{"compound": "Mg3SSeTe", "space_group": "No. 44", "method": "GGA-PBEsol", "V/N [Å³/atom]": 27.0}
{"compound": "RuAl2", "space_group": "No. 139", "system": "uniaxially strained by +2% along [100]", "method": "GGA-PBE", "V/N [Å³/atom]": 14.1}
{"compound": "Ti3MoAl8", "space_group": "No. 38", "method": "r²SCAN", "V/N [Å³/atom]": 15.5}
{"compound": "TaNb5N6", "space_group": "No. 12", "method": "PET-MAD-S 1.6 (machine-learned potential)", "V/N [Å³/atom]": 10.8}
{"compound": "ordered Hg0.5Zn0.5S", "space_group": "No. 156", "system": "under biaxial strain of +2% in the (11-20) plane", "method": "PET-OMat-S (machine-learned potential)", "V/N [Å³/atom]": 23.9}
{"compound": "TiAl2NbCo8", "space_group": "No. 160", "method": "r²SCAN", "remark": "doubtful", "V/N [Å³/atom]": 12.3}
{"compound": "Li4CoO3", "space_group": "No. 9", "method": "PBE+U", "V/N [Å³/atom]": 10.1}
{"compound": "ordered Ga0.5In0.5As0.5Sb0.5", "space_group": "No. 160", "method": "GGA-PBE", "V/N [Å³/atom]": 30.1}
{"compound": "Cu3VO4 (copper(I) vanadate)", "space_group": "No. 121", "system": "at a pressure of 4 GPa", "method": "AM05", "V/N [Å³/atom]": 11.1}
{"compound": "WTiCN", "space_group": "No. 164", "method": "SevenNet-l3i5 (machine-learned potential)", "V/N [Å³/atom]": 10.2}
{"compound": "Fe6CoPt", "space_group": "No. 123", "system": "under biaxial strain of +1% in the (001) plane", "method": "GGA-PBEsol", "V/N [Å³/atom]": 11.9}
{"compound": "Mn2Cu3", "space_group": "No. 12", "method": "GGA-PBEsol", "V/N [Å³/atom]": 11.9}
{"compound": "cubic K2AgSbCl6", "method": "GGA-PBEsol", "V/N [Å³/atom]": 28.7}
{"compound": "2H-germanium", "method": "r²SCAN", "V/N [Å³/atom]": 22.9, "measured": "Ge (Fd-3m): volume = 22.63 Å³/atom (298 K, diffraction)"}
{"compound": "MgZnO2", "space_group": "I-42d", "system": "+0.5% biaxial strain in the (100) plane", "method": "GGA-PBEsol", "V/N [Å³/atom]": 11.9}
{"compound": "ordered Na0.5Li0.5NbSe3", "space_group": "No. 155", "method": "GGA-PBE", "V/N [Å³/atom]": 23.7}
{"compound": "CoNiCu", "space_group": "No. 156", "method": "GGA-PBE", "V/N [Å³/atom]": 11.3}
{"compound": "MoP", "space_group": "P-6m2", "method": "GGA-PBE", "V/N [Å³/atom]": 14.6, "measured": "volume = 14.35 Å³/atom (diffraction)"}
{"compound": "β-NaFeO2-type lithium indium selenide", "system": "under biaxial strain of -2% in the (010) plane", "method": "CHGNet 0.3.0 (machine-learned potential)", "V/N [Å³/atom]": 27.0}
{"compound": "PbSeO3", "space_group": "P21/m", "system": "-0.5% uniaxial strain along [100]", "method": "rev-vdW-DF2", "V/N [Å³/atom]": 15.9, "measured": "unstrained PbSeO3 (P21/m): volume = 16.00 Å³/atom (diffraction)"}
{"compound": "ordered Ba0.5Sr0.5Ge3", "space_group": "No. 225", "method": "GGA-PBE", "V/N [Å³/atom]": 23.9}
{"compound": "TiNb2N3", "space_group": "No. 71", "system": "uniaxially strained by +1% along [001]", "method": "MACE-MPA-0 (machine-learned potential)", "V/N [Å³/atom]": 10.5}
{"compound": "RbHg2AsSe", "space_group": "No. 119", "method": "PET-OMAD-S+D3(BJ) (machine-learned potential)", "V/N [Å³/atom]": 32.0}
{"compound": "Li2SrTa2O7", "space_group": "No. 139", "method": "GGA-PBE", "V/N [Å³/atom]": 12.1, "measured": "volume = 11.83 Å³/atom (diffraction)"}